Calculated properties

formula	symmetry	system	theory	remark	result	experiment
cristobalite-type BPO4	I-4	+0.5% uniaxial strain along [100]	r2SCAN+D4	-	atomic volume 10.4 Å³ per atom	unstrained BPO4 (I-4): volume 10.38 Å³/atom (diffraction)
SnGeSi4N8	Pm	+2.4% uniaxial strain along [100]	PET-OMAD-S (machine-learned potential)	-	strain energy per atom 3.681 meV/atom; uniaxial stress (tension positive) 4.326 GPa	-
rhombohedral In2PAs	R-3m	-	GFN1-xTB (tight binding)	-	elastic stiffness constant C44 94.24 GPa; VRH Poisson's ratio 0.318; longitudinal acoustic velocity (polycrystalline average) 4.569 km/s; polycrystalline transverse sound velocity 2.358 km/s; elastic-constant Debye temperature TD 291.4 K	-
tetragonal AlGa3As4	P-4m2	-	PET-OMAD-S (machine-learned potential)	without LO-TO splitting	highest phonon wavenumber at q = 0 (without LO–TO splitting) 368 1/cm	-
SrSnCrNbO6	F-43m	-	DFT-PBEsol	not the ground state	maximum site-projected spin moment 2.534 Bohr magnetons	-
hexagonal SiO2	P6_222	+2.4% biaxial strain in the (10-10) plane	SevenNet-0 (machine-learned potential)	-	atomic volume 14.3 Å³ per atom	unstrained SiO2 (P6222): volume 13.23 Å³/atom (diffraction)
WSSe	-	isolated sheet, +1.6% biaxial strain in its plane	CHGNet 0.3.0 (machine-learned potential)	-	minimum optical phonon frequency ω_min at the Γ point (imaginary modes negative) 156.4 1/cm	-
CdPb3Te4	Pm-3m	+0.8% biaxial strain in the (001) plane	PET-OMAD-S (machine-learned potential)	-	strain energy per atom 1.489 meV/atom; half-trace of the in-plane stress tensor (compression negative) 0.917 GPa	-